Computed values

formula, space group, system, theory, theoretical Eg (direct) [eV], measured
monoclinic indium tantalate, -, r²SCAN-relaxed geometry, "G0W0@r2SCAN, plus r2SCAN's shift by spin-orbit coupling", 5.90, -
monoclinic zinc diarsenide, -, r²SCAN-relaxed geometry, HSE06 hybrid DFT, 0.92, "band gap = 1.05 eV (monoclinic, exciton optical spectroscopy)"
Hg7InS6Cl5, P-1, -, r2SCAN+rVV10, 1.89, -
sillenite-type Bi12GeO20, -, r²SCAN-relaxed geometry, QSGW with the vertex, 4.83, -